DFT results

| Crystal | Space group | System | Theory | Result | observed |
|---|---|---|---|---|---|
| WTi2IrO8 | #35 | - | r²SCAN | unit-cell edge length a 6.622 angstrom; lattice parameter b 6.663 angstrom; lattice parameter c 5.888 angstrom; volumetric mass density 7.666 g/cm3; mean NN distance 1.943 angstrom; shortest Ti–neighbor distance in the first coordination shell 1.885 angstrom | - |
| ZnGa2SiO6 | #187 | at 8 GPa | r2SCAN+D3(BJ) | unit-cell edge length a 3.104 angstrom; lattice parameter c 11.71 angstrom; volumetric mass density 5.590 g/cm3; mean NN distance 1.796 angstrom; shortest Zn–neighbor distance in the first coordination shell 1.792 angstrom; longest Zn bond length in the first coordination shell 1.792 angstrom | - |
| LaMnNP | #129 | -1.5% biaxial strain in the (001) plane | PBEsol | unit-cell edge length a 3.709 angstrom; lattice parameter c 8.267 angstrom; volumetric mass density 6.972 g/cm3; mean NN distance 2.052 angstrom; shortest La–neighbor distance in the first coordination shell 2.503 angstrom; longest La bond length in the first coordination shell 2.633 angstrom | - |
| monoclinic BaBiO3 | #12 | - | r²SCAN | unit-cell edge length a 10.65 angstrom; lattice parameter b 6.156 angstrom; lattice parameter c 6.214 angstrom; volumetric mass density 7.881 g/cm3; mean NN distance 2.261 angstrom; lattice angle β of the conventional cell 125.3 deg | a = 4.354 Å (perovskite, pseudo-cubic cell parameter of monoclinic crystal, powder x-ray diffraction, on the paper's own axes); BaBiO3 (orthorhombic): density 7.88 g/cm³ |
| WTiSSe3 | #12 | at 2 GPa | r2SCAN+D3(BJ) | unit-cell edge length a 25.47 angstrom; lattice parameter b 3.295 angstrom; lattice parameter c 5.794 angstrom; volumetric mass density 7.007 g/cm3; mean NN distance 2.476 angstrom; shortest S–neighbor distance in the first coordination shell 2.409 angstrom | - |
| Pb4Ge3Sn | Amm2 | at 1 GPa | r²SCAN | unit-cell edge length a 4.467 angstrom; lattice parameter b 9.023 angstrom; lattice parameter c 12.96 angstrom; volumetric mass density 7.407 g/cm3; mean NN distance 2.686 angstrom | - |
| La6SbBi5 | #12 | +0.75% uniaxial strain along [100] | r²SCAN | unit-cell edge length a 8.193 angstrom; lattice parameter b 14.07 angstrom; lattice parameter c 8.112 angstrom; volumetric mass density 7.537 g/cm3; mean NN distance 3.310 angstrom; shortest Sb–neighbor distance in the first coordination shell 3.298 angstrom | - |
| Mn2CoSn | #216 | - | r²SCAN | unit-cell edge length a 6.208 angstrom; volumetric mass density 7.984 g/cm3; mean NN distance 2.688 angstrom; shortest Sn–neighbor distance in the first coordination shell 2.688 angstrom; longest Sn bond length in the first coordination shell 2.688 angstrom | a = 6.059 Å (polycrystal, powder XRD) |